Computed values

formula	symmetry	case	method	compression modulus [GPa]	observed
Cd1 Cu4 O5	#8	-	PET-OMat-S (machine-learned potential)	95	-
aluminate sodalite Ca4Al6O12S	-	-	DFT (PBE)	89	-
HgBiAlTe4	I-4	-	PET-OMAD-S (machine-learned potential)	26	-
NaTl-type LiCd	#227	-	rVV10	36	-
Cs	#229	-	r2SCAN meta-GGA	2	bulk modulus 2 GPa (298 K, isothermal)
C2 Sc1 Ta1	#227	-	PET-OMAD-S (machine-learned potential)	225	-
Ni1 S2 Zn1	#12	-	PET-OMat-S (machine-learned potential)	58	-
Al1 Ga1 N1 P1	#25	-	DFT (PBE)	113	-
Al1 C2 Ta1 Ti2	#194	-	PET-OMat-S (machine-learned potential)	168	-
Ca1 O6 Sr1 Zr2	#225	-	MACE-MPA-0 (machine-learned potential)	159	-
Al6 Co5 Rh1	#123	-	MACE-MPA-0 (machine-learned potential)	191	-
rock-salt InN	Fm-3m	on the lattice of ScN	DFT (PBE)	294	unstrained InN (Fm-3m): bulk modulus 170 GPa